## Ga3Li (No. 221)
PET-OMAD-S (machine-learned potential) results
remark: without LO-TO splitting
top zone-centre optical mode: 328 cm-1

## Ga2AlAs3 (P3m1), -1% uniaxial strain along [11-20]
GGA-PBEsol results
remark: without LO-TO splitting
top zone-centre optical mode: 365 cm-1

## SiGe2N4 (No. 122), (001) biaxial strain, ε_∥ = -1.5%, ε_⊥ = 0
GGA-PBEsol results
remark: without LO-TO splitting
top zone-centre optical mode: 923 cm-1

## Cd2BeSeTe2 (No. 156)
revPBE+D3(BJ) results
remark: doubtful; without LO-TO splitting
top zone-centre optical mode: 481 cm-1

## hcp elemental lithium, +1.8% shear deformation between [11-20] and [1-100]
PET-OMat-S (machine-learned potential) results
remark: without LO-TO splitting
top zone-centre optical mode: 319 cm-1

## ScInGa2O6 (No. 146)
MACE-MPA-0 (machine-learned potential) results
remark: without LO-TO splitting
top zone-centre optical mode: 613 cm-1

## rock-salt ScS (Fm-3m)
LAK results
remark: without LO-TO splitting
top zone-centre optical mode: 317 cm-1

## La2TiVO6 (Fm-3m)
DFT-LDA results
remark: without LO-TO splitting
top zone-centre optical mode: 755 cm-1

## SnPdS2 (No. 74)
SevenNet-0 (machine-learned potential) results
remark: without LO-TO splitting
top zone-centre optical mode: 332 cm-1

## CsAgO (No. 63)
MACE-MPA-0 (machine-learned potential) results
remark: without LO-TO splitting
top zone-centre optical mode: 489 cm-1

## ordered Mg0.5Cd0.25Zn0.25Se (No. 6), +2% strain applied along the [100] axis
PET-MAD-S 1.6 (machine-learned potential) results
remark: without LO-TO splitting
top zone-centre optical mode: 295 cm-1

## Ag2ZnO4 (No. 141)
MACE-MPA-0 (machine-learned potential) results
remark: without LO-TO splitting
top zone-centre optical mode: 591 cm-1

## anatase TiO2 (I41/amd), +2% biaxial strain in the (001) plane
r2SCAN+D3(BJ) results
remark: without LO-TO splitting
top zone-centre optical mode: 591 cm-1
experiment: unstrained TiO2 (anatase, I41/amd): highest zone-centre phonon = 639 cm⁻¹ (powder, Raman)

## Nb3Mo3PtAl (R3)
PET-OMAD-S (machine-learned potential) results
remark: without LO-TO splitting
top zone-centre optical mode: 313 cm-1

## germanium, 2D slab
GFN1-xTB (tight binding) results
remark: without LO-TO splitting
top zone-centre optical mode: 324 cm-1

## BaFe2ZrO6 (P4/mmm)
PET-OMat-S (machine-learned potential) results
remark: without LO-TO splitting
top zone-centre optical mode: 773 cm-1

## 3C-carborundum, ε_biax = +1% in the (001) plane
PBEsol+D3 results
remark: without LO-TO splitting
top zone-centre optical mode: 803 cm-1
experiment: unstrained SiC (3C (zinc blende), F-43m): highest zone-centre phonon = 797.5 cm⁻¹ (292 K, FTIR reflectance)

## La2YScO6 (No. 156)
SevenNet-l3i5 (machine-learned potential) results
remark: without LO-TO splitting
top zone-centre optical mode: 568 cm-1

## ordered Al0.75Ga0.25N (No. 221), under an applied pressure of 8 GPa
PET-OMat-S (machine-learned potential) results
remark: without LO-TO splitting
top zone-centre optical mode: 689 cm-1

## ordered Ga0.5Al0.5As0.5Sb0.5 (No. 156), ε_biax = +0.8% in the (0001) plane
DFT-LDA results
remark: without LO-TO splitting
top zone-centre optical mode: 323 cm-1

## In6P2As3Sb (Cm)
PET-OMAD-S (machine-learned potential) results
remark: without LO-TO splitting
top zone-centre optical mode: 307 cm-1

## Y2Al3N5 (Immm), on the lattice of Y2Sc3N5
GGA-PBEsol results
remark: without LO-TO splitting
top zone-centre optical mode: 626 cm-1

## wurtzite aluminum monophosphide (No. 186), same cell size and shape as GaP
GGA-PBE results
remark: without LO-TO splitting
top zone-centre optical mode: 426 cm-1

## ordered Sn0.5Ge0.5O2 (No. 65), +2.25% shear deformation between [100] and [001]
rigid-ion Morse (force field) results
remark: without LO-TO splitting
top zone-centre optical mode: 919 cm-1

## hafnium(IV) silicate (No. 141), +2.4% strain applied along the [100] axis
GGA-PBE results
remark: without LO-TO splitting
top zone-centre optical mode: 968 cm-1
experiment: unstrained HfSiO4 (I41/amd): highest zone-centre phonon = 1022 cm⁻¹ (powder, Raman spectroscopy)

## magnesium tin nitride (No. 156)
revPBE results
remark: without LO-TO splitting
top zone-centre optical mode: 627 cm-1

## TiSiC2 (No. 186), (0001) biaxial strain, ε_∥ = +3%, ε_⊥ = 0
PET-MAD-S 1.6 (machine-learned potential) results
remark: without LO-TO splitting
top zone-centre optical mode: 801 cm-1

## IrCo3GeSi3 (No. 146), under an applied pressure of 3 GPa
GGA-PBEsol results
remark: without LO-TO splitting
top zone-centre optical mode: 418 cm-1

## BaCdAsF (No. 129), ε = +3% along [001], all other strain components zero
GGA-PBEsol results
remark: without LO-TO splitting
top zone-centre optical mode: 244 cm-1

## YPtSb (F-43m)
PW91 results
remark: without LO-TO splitting
top zone-centre optical mode: 174 cm-1

## NaCl-type yttrium monoarsenide, under an applied pressure of 3 GPa
PET-OMAD-S (machine-learned potential) results
remark: without LO-TO splitting
top zone-centre optical mode: 194 cm-1

## ZrMoN2 (No. 164)
DFT-LDA results
remark: without LO-TO splitting
top zone-centre optical mode: 588 cm-1